Experimentally, Se (P3121) has a volume of 27.26 Å³/atom (diffraction). Within PET-MAD-S 1.6+D3(BJ) (machine-learned potential), trigonal Se [P3121] is found to have a volume of 27.6 Å³ per atom.

Within DFT (r2SCAN), In2Ga2NP2As [Pmm2, no. 25] is found to have a formation energy of -0.26 eV per atom.

Within DFT (r2SCAN), LaNi4Ga [Cmmm] is found to have an electron-phonon coupling constant λ of 0.164 and an electrons' mean free path at 300 K of 11.07 nm.

In the lab, unstrained AlPO4 (berlinite, P3121) shows a refractive index of 1.524 (mean of ordinary and extraordinary indices, wavelength not clearly stated). Within HSE06+BSE, AlPO4 [F-43m] (on the lattice of AlVO4) is found to have a binding energy of the lowest direct exciton of 1.627 eV and a refractive index at 589 nm with excitons of 1.522.